Pd3Hg5Te (space group Ima2, #46) by r2SCAN+rVV10 -> cell volume per atom 21.4 Å³/atom
FeScTiO5 (space group P21/c, #14) by r2SCAN+U -> cell volume per atom 10.6 Å³/atom
CoO2 (space group Ia-3) by r2SCAN+U -> cell volume per atom 15.5 Å³/atom [experiment: CoO2 (Cm): volume = 10.12 Å³/atom (diffraction)]
Cu5O4F (space group P-1, #2) by DFT-r2SCAN -> cell volume per atom 11.0 Å³/atom
Mo2Si (space group I4/mcm, #140) by DFT-r2SCAN -> cell volume per atom 14.4 Å³/atom
BaCrMoTe4 (space group Pmma) by DFT-r2SCAN -> cell volume per atom 34.0 Å³/atom
CdGa2O2 (space group P21/c) by r2SCAN+rVV10 -> cell volume per atom 15.7 Å³/atom
ScGe2 (space group Cmcm, #63), NM calculation by DFT-r2SCAN -> cell volume per atom 18.4 Å³/atom
GaMoSbSe5 (space group C2, #5) by r2SCAN+rVV10 -> cell volume per atom 24.9 Å³/atom
TaCO4 (space group Cmmm, #65) by r2SCAN+rVV10 -> cell volume per atom 15.1 Å³/atom
SbAs (space group C2/m, #12) by r2SCAN+D4 -> cell volume per atom 27.6 Å³/atom [experiment: SbAs (R-3m): volume = 25.35 Å³/atom (diffraction)]
NiPdAu3 (space group Cm) by DFT-PBEsol -> cell volume per atom 15.2 Å³/atom